Simulation summary

PbSnSSe (11-20) [P3m1], 6.1 Å thick; PBEsol (remark: doubtful: the cells may differ in a second way, such as a distortion that only some of them made, so their differences needn't come from the stated change); calculated band gap: 0.72 eV
orthorhombic SiP; LAK; calculated smallest direct gap: 1.795 eV [lab value: band gap = 1.71 eV]
AuAlAsBr [Cc], (010) surface, 22.8 Å film; r²SCAN+D4; calculated smallest direct gap: 1.953 eV
Mo2WSi6 [C222]; PBEsol (remark: without LO-TO splitting); top optical phonon: 422 cm⁻¹
Pt3Al [I4/mcm], (101) surface, 8.9 Å film; PBEsol; density of states within about 0.2 eV of the Fermi level: 0.872 states/eV per atom
orthorhombic RuZrP; PBEsol; density of states within about 0.4 eV of the Fermi level: 0.548 states/eV per atom
Cd6SeS5 [Cm]; r2SCAN; energy of formation: -0.81 eV per atom
Si2CSn [Cm]; PET-OMAD-S (machine-learned potential); volume: 17.4 Å³ per atom
PtGe2 [Pnnm], (010) surface, 9.3 Å film; r2SCAN (remark: doubtful: it includes the strain energy of another functional's geometry); surface energy: 1.27 J/m²
Ta4AsP3 [C2]; HSE06+D3(BJ)-ATM (remark: doubtful: it includes the strain energy of another functional's geometry); energy of mixing from TaAs and TaP in the I41md structure: 12.14 meV/atom
cassiterite (SnO2), (110) surface, 13.5 Å thick; HSE06@PBE; ionization potential: 8.87 eV [lab value: SnO2 (P42/mnm): ionisation energy = 7.9 eV]
L12 AgCu3; PBEsol; density of states within about 0.4 eV of the Fermi level: 0.309 states/eV per atom
WTaC2 [Pmm2], neutral missing tantalum atom, 32-atom simulation cell, with respect to the elemental phases; LDA (remark: doubtful: it includes the strain energy of another functional's geometry); defect formation energy: 5.84 eV
HfSSe, neutral missing selenium atom in a sheet, supercell size: 36 atoms; PBE; calculated widest gap near the Fermi level: 0.991 eV; calculated gap between filled and empty levels: 0.000 eV
CuNiRu (110) [I4mm], 9.1 Å thick; PBEsol (remark: doubtful: it includes the strain energy of another functional's geometry); surface energy: 2.57 J/m²
Ta5NbN6 [P-62m], (10-10) surface, 13.5 Å film; PET-OMat-S (machine-learned potential); surface energy: 2.82 J/m²
Ta5Si3 [Fmmm]; optB88-vdW; density of states within about 0.4 eV of the Fermi level: 0.346 states/eV per atom
Al3GaIn2N6 [Cm], carbon substituting for nitrogen (next to 3 Al and 1 In), 1/18 substitution; r²SCAN+D4 (remark: doubtful: it includes the strain energy of another functional's geometry); substitution energy: 4.39 eV
SiC4 [R3m], neutral missing carbon atom (site 7 of 8), 40-atom supercell, Si-rich conditions; PET-OMat-S (machine-learned potential); defect formation energy: 1.47 eV
In2Al5P7 [Cm], Si substituting for Al (site 5 of 5), 1 in 15; PBE; lattice constant a: 6.884 Å; lattice constant b: 3.982 Å; lattice constant c: 22.84 Å; mean distance from the doped site to its 4 nearest neighbours: 2.344 Å; change in volume per atom: -0.455 %
Pt4SeS7 [P3m1]; revTPSS; calculated band gap: 0.51 eV
In6P3As2Sb [P-4m2], neutral missing indium atom (site 2 of 3), 24-atom simulation cell, with respect to the elemental phases; PBEsol; defect formation energy: 2.30 eV
Al3In2As4Sb [R3m]; LDA (remark: doubtful: it includes the strain energy of another functional's geometry); energy of formation: -0.31 eV per atom
1T-TiSe2 [P-3m1]; LDA; density of states within about 0.4 eV of the Fermi level: 0.379 states/eV per atom
Ba4ICl7 [Pm], neutral hydrogen interstitial, supercell size: 24 atoms; r²SCAN+D4; net spin moment of the cell: 1 μB
Heusler AlRu2Ti [Fm-3m]; r2SCAN; lattice constant a: 6.057 Å
TaMoCN [P-6m2]; PBEsol; energy of formation: -0.58 eV per atom
Pb4S2SeTe [R3m], (11-20) surface, 4.4 Å film; r²SCAN0; ionization potential: 5.70 eV
LiAgCl2 (10-10) [R-3m], 8.6 Å thick; PET-MAD-S 1.6 (machine-learned potential); surface energy: 0.37 J/m²
BAs [P63/mmc]; r2SCAN (remark: doubtful: it includes the strain energy of another functional's geometry); energy of formation: 0.30 eV per atom
AlScGaInO6 [R3]; optB88-vdW (remark: doubtful: it includes the strain energy of another functional's geometry); energy of mixing from InGaAl2O6 and InGaSc2O6 in the R3 structure: 19.36 meV/atom
SnGe3S6Se2 [R-3m]; PET-OMAD-S (machine-learned potential); energy of formation: -0.29 eV per atom